Compound & Symmetry & Case & Theory & Remark & Result & experiment \\
\hline
CoPtRuTa & Pmmm & cobalt-site rhodium (RhCo), 1 in 8 & r2SCAN & - & ΔE$_{sub}$ -0.77 eV & - \\
STeW & Pmma & two-dimensional (2D) nanosheet, 1 layer & HSE12 & - & IP 5.38 eV & - \\
MoNiRuW & Pmm2 & molybdenum-site iron (FeMo), 1 in 8 & r²SCAN+rVV10 & - & density of states N(E) averaged over approximately E$_F$ ± 0.4 eV 0.915 states/eV per atom & - \\
Ga$_9$Sc$_2$Ti & P4/mmm & neutral missing gallium atom (VGa) (site 2 of 4), 24-atom cell & rev-vdW-DF2 & - & density of states N(E) averaged over approximately E$_F$ ± 0.4 eV 0.394 states/eV per atom & - \\
Pb4SSe2Te & C2/m & (001) surface, 14.2 Å film & r2SCAN & - & surface energy γ 0.39 J/m² & - \\
Br$_5$Cs$_2$OW & I4mm & - & LDA & - & computed E$_{gap}$ 0.00 eV & - \\
AlFeGe & P4/nmm & (0 0 1) slab, 10.9 Å film & PBEsol & - & density of states N(E) averaged over approximately E$_F$ ± 0.2 eV 0.638 states/eV per atom & - \\
monoclinic tungsten trioxide & P2$_1$/c & - & r2SCAN & - & unit-cell edge length a 7.627 Å; lattice parameter b 7.398 Å; unit-cell edge length c 10.70 Å; lattice parameter β (conventional cell) 134.4 degrees & a = 7.297, b = 7.528, c = 7.68 Å (monoclinic, powder, P21/n setting, XRD Rietveld refinement, on the paper's own axes) \\
Al$_4$MgO$_8$Zn & R3m & neutral missing zinc atom (VZn), 56-atom cell, from the pure elements & PBEsol & - & defect formation enthalpy ΔH$_f$ 5.06 eV & - \\
MoS$_3$SeW & - & neutral missing selenium atom (VSe) in a sheet, 36-atom cell, from the pure elements & r²SCAN+SOC & doubtful: it includes the strain energy of another functional's geometry & defect formation enthalpy ΔH$_f$ 2.42 eV & - \\
Cr3Si-type PtTa$_3$ & - & platinum-site aluminum (AlPt), 1 in 8 & r²SCAN+SOC & - & density of states N(E) averaged over approximately E$_F$ ± 0.4 eV 0.763 states/eV per atom & - \\
C15 TaV$_2$ & Fd$\bar{3}$m & tantalum-site sodium (Na$_\text{Ta}$), 1 in 8 & SCAN & doubtful: it includes the strain energy of another functional's geometry & ΔE$_{sub}$ 4.77 eV & - \\